* wurtzite AlN (space group P63mc), -2.25% biaxial strain in the (11-20) plane: MEAM (force field) strain energy per atom 6.125 meV per atom, avg. in-plane stress (+ = tension) -3.683 GPa
* Pb2SeTe (space group P4/nmm), biaxial ε∥ = +1.6%, (001) plane: HSE06 hybrid DFT (remark: without LO-TO splitting) highest phonon wavenumber at q = 0 (without LO–TO splitting) 126 1/cm
* Ga2Se2Te (space group R-3m), with the lattice vectors of Sb2Se2Te: r2SCAN+rVV10 lowest zone-centre optic mode frequency (negative when imaginary) -105.4 1/cm
* hafnium gallium oxide Hf2GaO (space group R3m), with the lattice vectors of Ti2GaO: vdW-DF3-opt1 D(E) averaged from about 0.2 eV below to about 0.2 eV above EF 0.840 states/eV per atom, average Fermi velocity 2.394 10⁵ m/s
* BaO4I2 (space group Ccce): SOGGA (remark: doubtful) average high-frequency dielectric constant 4.423, direction-averaged n(0) 2.103
* scandium lithium oxide ScLiO2 (space group P6_3/mmc): r2SCAN meta-GGA formation energy per atom -3.08 eV per atom
* SrSiN2 (space group I-42d): B3PW91 calculated Eg^dir 5.178 eV [measured: SrSiN2 (P21/c): optical gap = 4.2 eV (roughly, at an unstated temperature)]
* BaGaAlSe4 (space group P4/nbm), +1.5% biaxial strain in the (001) plane, other dimensions held: r2SCAN meta-GGA lowest zone-centre optic mode frequency (negative when imaginary) 35.81 1/cm
* Hf-Ti-Fe compound HfTiFe4 (space group F-43m): PBEsol+DMFT largest persistent d-electron local moment in the paramagnet 0.902 μ_B, largest instantaneous d-shell moment m_inst 2.014 μ_B, quasiparticle mass enhancement factor m*/mb 2.097
* Nb-Au compound Nb3Au (space group Cmmm): HSE06 hybrid DFT calculated energy band gap 0.00 eV [measured: Nb3Au (phase not stated): band gap = 0 eV (a metal, no gap)]
* lanthanum cadmium silicide La2CdSi (space group Fm-3m): r2SCAN meta-GGA e-ph coupling constant 0.559, average distance an electron travels between collisions at room temperature 4.476 nm
* Ti-Al compound Ti3Al (space group Pm-3m), with the lattice vectors of Ti3In: HSE06 hybrid DFT (remark: doubtful) average Fermi velocity 3.072 10⁵ m/s